First-principles data

tetragonal Cr-Co compound CrCo8 in I4/mmm, #139 / DFT-PBEsol (remark: doubtful) / volume per atom 10.3 Å³/atom
Sb2SeTe2 in P2/m / vdW-DF3-opt2 / volume per atom 31.1 Å³/atom [measured: Sb2SeTe2 (R-3m): volume 30.32 Å³/atom (302 K, diffraction)]
Mg2V2O7 in C2/m / DFT-PBEsol / volume per atom 12.0 Å³/atom [measured: Mg2V2O7 (P-1): volume 12.13 Å³/atom (diffraction)]
orthorhombic platinum nickel boride (PtNi2B) in Cmcm, #63 / DFT-PBEsol / volume per atom 10.3 Å³/atom